Calculated properties

According to LDA, Li<sub>4</sub>NI (space group P4/nmm) (remark: without LO-TO splitting) has a highest-frequency Γ mode without LO–TO splitting of 715 cm⁻¹.

At the r²SCAN+rVV10 level, W2AlC (space group P63/mmc) (+3.38% shear strain between [11-20] and [0001]) shows a D(E) averaged from about 0.2 eV below to about 0.2 eV above E<sub>F</sub> of 0.598 states/eV per atom.

At the SevenNet-l3i5 (machine-learned potential) level, NbCo<sub>6</sub>Al<sub>5</sub> (space group Cmmm) shows a softest optical mode frequency at q = 0 (negative if unstable) of 118.3 cm⁻¹.

At the OFR2 level, NiMn<sub>2</sub>TiO<sub>6</sub> (space group R3) shows a net magnetization of 0.40 μ_B/atom.

At the rVV10 level, C<sub>6</sub>H<sub>14</sub>N<sub>4</sub>O<sub>4</sub>Te<sub>2</sub> (space group P-1) (at p = 2 GPa) (remark: without LO-TO splitting) shows a highest-frequency Γ mode without LO–TO splitting of 3397 cm⁻¹.

According to HSE, Zn<sub>4</sub>Te<sub>3</sub>S (space group Amm2) has a calculated E<sub>g</sub> of 1.57 eV.

At the r²SCAN level, MgV2ZrO6 (space group R3) (spins alternating (10-10) planes) shows a net magnetization of 0.00 μ_B/atom.

According to vdW-DF-cx, Pt (space group Fm-3m) has an atomic volume of 15.1 A^3/atom. When it is measured, the volume is 15.08 Å³/atom (diffraction).

At the r²SCAN level, Pd<sub>8</sub>Ga<sub>6</sub>SnGe (space group R3) (+1% (0001) biaxial strain) shows a D(E) averaged from about 0.4 eV below to about 0.4 eV above E<sub>F</sub> of 0.206 states/eV per atom, an E<sub>strain</sub> of 1.981 meV/atom and an avg. in-plane stress (+ = tension) of 2.035 GPa.

According to r²SCAN, MoWCo<sub>4</sub>Ni<sub>2</sub> (space group Cmmm) (-2.4% (010) biaxial strain) has a first-shell Mo bond distance (max.) of 2.514 Å and an out-of-plane strain normal to (010) of 2.627 %.

According to r²SCAN, Cr<sub>3</sub>Ru<sub>7</sub> (space group C2/m) has a heat of formation of 0.21 eV per atom.

At the HSE level, NiGeO3 (space group R-3) (R-3 order with 25% unlike pairs) shows a largest local spin magnetic moment μ<sub>spin</sub> of 1.746 Bohr magnetons.

At the HSE level, SnS (space group P6<sub>3</sub>mc) shows a calculated E<sub>g</sub> of 1.13 eV. Experiment gives SnS (orthorhombic, distorted NaCl) a band gap of 1.09 eV (300 K, direct).

According to MACE-MPA-0 (machine-learned potential), Zr2CrAg (space group P4/mmm) (remark: doubtful: it relaxed to a cell whose proportions differ from the given one's by over 8%) has a G<sub>VRH</sub> of 33.47 GPa, an E<sub>VRH</sub> of 89.46 GPa, a second-order elastic constant C<sub>11</sub> of 156.2 GPa, a second-order elastic constant C<sub>12</sub> of 46.41 GPa, a second-order elastic constant C<sub>13</sub> of 72.25 GPa and a second-order elastic constant C<sub>33</sub> of 125.0 GPa.

At the LDA level, Hf<sub>2</sub>MnCdC (space group P4/mmm) (remark: doubtful: it includes the strain energy of another functional's geometry) shows a heat of formation of -0.33 eV per atom.

At the r²SCAN level, TaCr<sub>2</sub>MnO<sub>8</sub> (space group Cm) shows a net magnetization of 0.67 μ_B/atom.